CuGaBr4 (space group I-4), substitutional Cl on the Br site, on 1 of 20 sublattice sites by PBEsol -> calculated maximum gap around the Fermi energy 1.769 eV, calculated highest occupied to lowest unoccupied eigenvalue gap 1.769 eV
γ-Ba4Ta2O9 (space group P63/m), substitutional Ge on the Ta site, on 1 of 4 sublattice sites by HSE06 -> calculated maximum gap around the Fermi energy 4.257 eV, calculated highest occupied to lowest unoccupied eigenvalue gap 0.530 eV, total spin magnetic moment of the cell 1 μ_B, highest spin moment of any atom 0.242 μ_B
ordered Mg0.25Zn0.75Se0.75Te0.25 (space group P3m1) by HSE06 -> calculated maximum gap around the Fermi energy 1.571 eV, calculated highest occupied to lowest unoccupied eigenvalue gap 1.571 eV
Rb2KOCl (space group Cmcm) by Hartree-Fock -> calculated maximum gap around the Fermi energy 9.286 eV, calculated highest occupied to lowest unoccupied eigenvalue gap 9.286 eV
soluble anhydrite (CaSO4) (space group P6422), substitutional Se on the S site, on 1 of 6 sublattice sites by DD-r²SCANH -> calculated maximum gap around the Fermi energy 9.635 eV, calculated highest occupied to lowest unoccupied eigenvalue gap 9.635 eV
ordered In0.125Ga0.5Al0.375P (space group P-42m) by r2SCAN -> calculated maximum gap around the Fermi energy 1.878 eV, calculated highest occupied to lowest unoccupied eigenvalue gap 1.878 eV
CaCu3Sn4O12 (space group Im-3), substitutional S on the O site, on 1 of 24 sublattice sites by HISS -> calculated maximum gap around the Fermi energy 3.634 eV, calculated highest occupied to lowest unoccupied eigenvalue gap 3.634 eV, total spin magnetic moment of the cell 6 μ_B, highest spin moment of any atom 0.793 μ_B
In3Se2S (space group C2/m), substitutional Si on the In site (site 3 of 3), on 1 of 18 sublattice sites by LDA -> calculated maximum gap around the Fermi energy 0.374 eV, calculated highest occupied to lowest unoccupied eigenvalue gap 0.000 eV
ordered CdS0.875Se0.125 (space group Pmm2) by WC -> calculated maximum gap around the Fermi energy 0.982 eV, calculated highest occupied to lowest unoccupied eigenvalue gap 0.982 eV
ordered Ge0.625Si0.375 (space group Amm2) by DD-PBE0 -> calculated maximum gap around the Fermi energy 0.553 eV, calculated highest occupied to lowest unoccupied eigenvalue gap 0.553 eV
Y4Al4O11 (space group Pm) by HISS -> calculated maximum gap around the Fermi energy 3.523 eV, calculated highest occupied to lowest unoccupied eigenvalue gap 3.223 eV
BaSr2AlO4F (space group I4/mcm), Ge substituting for Al, 1 in 4 by HSE06 -> calculated maximum gap around the Fermi energy 3.795 eV, calculated highest occupied to lowest unoccupied eigenvalue gap 1.123 eV, total spin magnetic moment of the cell 1 μ_B, highest spin moment of any atom 0.198 μ_B
GaS (space group R-3m), Fe substituting for Ga, 1 in 14 by HISS (remark: doubtful) -> calculated maximum gap around the Fermi energy 1.173 eV [experiment: GaS (3-layer polytype, R-3m): band gap = 2.55 eV (film, room-temperature photoluminescence)]
Cs2AgVS4 (space group Fddd), substitutional W on the vanadium site, on 1 of 4 sublattice sites by HSE06 -> calculated maximum gap around the Fermi energy 1.863 eV, calculated highest occupied to lowest unoccupied eigenvalue gap 0.473 eV, total spin magnetic moment of the cell 1 μ_B, highest spin moment of any atom 0.526 μ_B
ordered Hg0.5Zn0.5S (space group I-42d), substitutional Ga on the Zn site, on 1 of 8 sublattice sites by HSE06 -> calculated maximum gap around the Fermi energy 1.475 eV, calculated highest occupied to lowest unoccupied eigenvalue gap 0.000 eV
CaCu2S2 (space group P-3m1), substitutional Se on the S site, on 1 of 18 sublattice sites by HISS+SOC -> calculated maximum gap around the Fermi energy 2.945 eV, calculated highest occupied to lowest unoccupied eigenvalue gap 2.945 eV
CuPbF6 (space group P-1), neutral Pb-on-Cu antisite, calculated in a cell of 32 atoms by PBEsol -> calculated maximum gap around the Fermi energy 0.597 eV, calculated highest occupied to lowest unoccupied eigenvalue gap 0.000 eV
CaGa2As2 (space group P63/mmc), In substituting for Ga, 1 in 28 by HSEsol -> calculated maximum gap around the Fermi energy 0.452 eV, calculated highest occupied to lowest unoccupied eigenvalue gap 0.452 eV
In8BiAs9 (space group Cm), dopant pair: middle by r²SCAN0 -> calculated maximum gap around the Fermi energy 1.117 eV, calculated highest occupied to lowest unoccupied eigenvalue gap 1.117 eV
InGa2Al2Sb5 (space group Cm), Mg substituting for Ga (site 1 of 2), 1 in 6 by HSE06 -> calculated maximum gap around the Fermi energy 1.173 eV, calculated highest occupied to lowest unoccupied eigenvalue gap 0.000 eV
BiSb3Se4Te2 (space group P1), substitutional P on the Sb site (site 2 of 3), on 1 of 9 sublattice sites by DD-RSH-CAM -> calculated maximum gap around the Fermi energy 0.841 eV, calculated highest occupied to lowest unoccupied eigenvalue gap 0.841 eV
chalcopyrite ZnSiP2 (space group I-42d), substitutional Rh on the Si site, 12.5% Rh substitution by PBEsol (remark: doubtful: the moment doesn't fit the electron count, so bands are partly filled on this k-mesh) -> calculated maximum gap around the Fermi energy 0.317 eV, calculated highest occupied to lowest unoccupied eigenvalue gap 0.000 eV [experiment: undoped ZnSiP2 (chalcopyrite, I-42d): band gap = 2.17 eV]
Na3NbS2Se2 (space group Fmm2), substitutional Sb on the Se site, on 1 of 8 sublattice sites by DD-RSH-CAM (remark: doubtful) -> calculated maximum gap around the Fermi energy 1.153 eV
CdSiP2 chalcopyrite by TASK -> calculated maximum gap around the Fermi energy 2.104 eV, calculated highest occupied to lowest unoccupied eigenvalue gap 2.104 eV [experiment: band gap = 2.2 eV (chalcopyrite, 298 K)]
Zn3Mo2O9 (space group P21/m), substitutional As on the O site (site 7 of 7), on 1 of 18 sublattice sites by HSE06 -> calculated maximum gap around the Fermi energy 1.577 eV, calculated highest occupied to lowest unoccupied eigenvalue gap 1.577 eV, total spin magnetic moment of the cell 1 μ_B, highest spin moment of any atom 0.389 μ_B
HfSSe, 2D sheet by LDA -> calculated maximum gap around the Fermi energy 0.651 eV, calculated highest occupied to lowest unoccupied eigenvalue gap 0.651 eV
α-Zn3P2, substitutional Co on the Zn site (site 2 of 3), on 1 of 24 sublattice sites by r²SCANh -> calculated maximum gap around the Fermi energy 1.080 eV, calculated highest occupied to lowest unoccupied eigenvalue gap 1.080 eV, total spin magnetic moment of the cell 3 μ_B, highest spin moment of any atom 2.352 μ_B [experiment: undoped Zn3P2 (P42/nmc): band gap = 1.5 eV]
Pb7Se4Te3 (space group Cm) by PBEsol -> calculated maximum gap around the Fermi energy 0.356 eV, calculated highest occupied to lowest unoccupied eigenvalue gap 0.356 eV
Li2TlMnBr6 (space group P-1) by r2SCAN -> calculated maximum gap around the Fermi energy 1.521 eV, calculated highest occupied to lowest unoccupied eigenvalue gap 0.087 eV
K4Ag2SbBi (space group Amm2) by r²SCAN+D3(BJ) -> calculated maximum gap around the Fermi energy 1.412 eV, calculated highest occupied to lowest unoccupied eigenvalue gap 1.412 eV
NaHf2N3 (space group P-3m1), substitutional K on the Na site, on 1 of 4 sublattice sites by LDA -> calculated maximum gap around the Fermi energy 1.802 eV, calculated highest occupied to lowest unoccupied eigenvalue gap 1.802 eV
Rb5Co2O4 (space group P-1), substitutional Ir on the Co site (3-fold site), on 1 of 8 sublattice sites by HSE06 (remark: doubtful) -> calculated maximum gap around the Fermi energy 1.949 eV